Computed values

- NaH4BO4 (Pba2): r2SCAN+rVV10, from the elastic constants compressional wave speed in the polycrystal 5.23 km s⁻¹, polycrystalline transverse sound velocity 2.68 km s⁻¹, elastic Debye temperature 442 K
- TiWP (Pnma): PBEsol, from the elastic constants compressional wave speed in the polycrystal 5.99 km s⁻¹, polycrystalline transverse sound velocity 3.15 km s⁻¹, elastic Debye temperature 430 K
- Cs₂KSb (F4̄3m): r2SCAN+rVV10, from the elastic constants compressional wave speed in the polycrystal 2.46 km s⁻¹, polycrystalline transverse sound velocity 1.37 km s⁻¹, elastic Debye temperature 127 K
- Tl₂HgGeTe₄ (I4̄2m): r2SCAN+rVV10, from the elastic constants compressional wave speed in the polycrystal 2.39 km s⁻¹, polycrystalline transverse sound velocity 1.28 km s⁻¹, elastic Debye temperature 134 K
- NbBe₄C₃ (R3̄m): r2SCAN, from the elastic constants compressional wave speed in the polycrystal 11.19 km s⁻¹, polycrystalline transverse sound velocity 7.28 km s⁻¹, elastic Debye temperature 1192 K
- stannite-type CZGS: r2SCAN, from the elastic constants compressional wave speed in the polycrystal 5.49 km s⁻¹, polycrystalline transverse sound velocity 2.90 km s⁻¹, elastic Debye temperature 361 K; vs experiment: Debye temperature = 340 K (polycrystal, from elastic constants, from ultrasonic pulse-echo speeds of sound)
- Ca₂PbI₆ (P3̄m1): r2SCAN+rVV10, from the elastic constants compressional wave speed in the polycrystal 2.27 km s⁻¹, polycrystalline transverse sound velocity 1.27 km s⁻¹, elastic Debye temperature 119 K